First-principles data

Task: estimate the DFT-r2SCAN result for a (101̄0)-oriented HfZr₂S₆ surface [P3̄m1, No. 164] (film 8.1 angstroms in thickness).
Answer: mean distance to the nearest neighbour 2.443 Å, distance between the film's outermost nuclei 7.336 Å and shortest distance between two atoms 2.331 Å

Task: estimate the DFT-HSE06 result for ordered Mg₀.₅Zn₀.₅Al₂S₄ [F4̄3m, No. 216].
Answer: calculated band gap 3.46 eV

Task: estimate the DFT (LDA) result for the (001) surface of MoAl12 [Im-3] (11.4 Å film) (remark: doubtful: it includes the strain energy of another functional's geometry).
Answer: surface energy 1.43 J/m²

Task: estimate the DFT-PBE result for a (0001)-oriented Fe₃Co₂ surface [R3̄m, No. 166] (film 8.2 angstroms in thickness).
Answer: magnetic moment 2.31 μB per atom

Task: estimate the DFT-r2SCAN result for a neutral N vacancy (next to 4 Hf and 2 Zr) in Hf3ZrN4 [Pm-3m] (32-atom cell).
Answer: mean outward shift of the defect site's first shell of neighbours -0.022 Å and largest shift of a host atom 0.084 Å

Task: estimate the DFT-PBE result for the point defect Sn_Nb (site 1 of 2) in TaNb₂BiO₁₀ [Amm2, No. 38] (1 out of 4).
Answer: net spin moment of the cell 0.996 μB and largest spin moment on one atom 0.157 μB

Q: What does SevenNet-0 (machine-learned potential) give for the point defect Zn_Pd in PdPb₂ [I4/mcm, No. 140] (1 out of 8)?
A: The substitution energy is 0.68 eV.

Task: estimate the DFT-r2SCAN result for a neutral Pd vacancy in L12 PdAu3 [Pm-3m] (32-atom cell, Pd-rich) (remark: doubtful: it includes the strain energy of another functional's geometry).
Answer: formation energy 0.95 eV

Task: estimate the PET-MAD-S 1.6 (machine-learned potential) result for LaPt₂Si₂ [P4/nmm, No. 129].
Answer: volume 18.3 Å³ per atom

Task: estimate the HSE06@PBE result for beta-Si3N4 [P63/m].
Answer: calculated widest gap near the Fermi level 5.728 eV and calculated gap between filled and empty levels 5.728 eV
In the lab, Si3N4 (amorphous) shows a band gap of 5.0 eV (approximate value).

Task: estimate the DFT (LDA) result for ordered Bi₂SeS₁.₅Te₀.₅ [Cm, No. 8] (remark: doubtful: it includes the strain energy of another functional's geometry).
Answer: energy of mixing from Bi4Se5Te and Bi4S5Te in the C2/m structure -0.105 meV/atom

Q: What does DFT-PBE give for the (001) surface of NiSi [Pmmn] (9.4 Å film)?
A: The work function is 4.64 eV.
As measured, NiSi (Pnma) has a work function of 4.84 eV (approximate value).

Task: estimate the DFT-PBEsol result for ordered In₀.₅Ga₀.₅Se [R3m, No. 160] (remark: doubtful: the gap is so narrow that the bands may be inverted).
Answer: hole mass (harmonic mean over directions) 0.093 m_e

Q: What does DFT-r2SCAN give for the neutral point defect V_In (site 2 of 2) in InGaAlSb₃ [P1, No. 1] (supercell of 24 atoms)?
A: The mean outward shift of the defect site's first shell of neighbours is -0.292 Å and the largest shift of a host atom is 0.360 Å.

Q: What does DFT-PBEsol give for a (100)-oriented Cu₂CdTiS₄ surface [I4̄2m, No. 121] (film 5.4 angstroms in thickness)?
A: The ionization energy is 5.99 eV.

Task: estimate the PBEsol+D3(BJ) result for the point defect In_Mg (next to 3 S and 1 Se) in ordered MgS₀.₅Se₀.₅ [R3m, No. 160] (1 out of 14) (remark: doubtful: it includes the strain energy of another functional's geometry).
Answer: substitution energy 2.63 eV

Q: What does DFT-r2SCAN give for the neutral point defect Liᵢ in NaAgSe [P4/nmm, No. 129] (supercell of 24 atoms)?
A: The calculated widest gap near the Fermi level is 0.584 eV and the calculated gap between filled and empty levels is 0.000 eV.

Task: estimate the DFT-PBEsol result for a (0001)-oriented ilmenite-type LiTaO₃ surface (film 19.3 angstroms in thickness).
Answer: electron affinity 2.38 eV

Q: What does DFT-PBE give for NiAs-type MgTe [P6₃/mmc, No. 194]?
A: The volume is 26.7 Å³ per atom.
Experimentally, MgTe (P63mc) has a volume of 32.42 Å³/atom (diffraction).

Task: estimate the DFT-PBE result for LaNbO4 [I41/a].
Answer: volume 14.4 Å³ per atom
Experiment gives LaNbO4 (C2/c) a volume of 13.95 Å³/atom (diffraction).

Q: What does MACE-MPA-0+D3(BJ) (machine-learned potential) give for the point defect Nb_W in a sheet of WSeTe (1 out of 12)?
A: The substitution energy is -1.34 eV.

Task: estimate the DFT-PBE result for a (112̄0)-oriented LiRh surface [P6̄m2, No. 187] (film 5.3 angstroms in thickness).
Answer: work function 3.70 eV

Task: estimate the PET-OMAD-S (machine-learned potential) result for TlTiPSe5 [C2/m].
Answer: formation energy -0.54 eV per atom

Q: What does rev-vdW-DF2 give for a sheet of SnSSe [P3m1] (1 layer) (remark: doubtful)?
A: The electron affinity is 5.59 eV.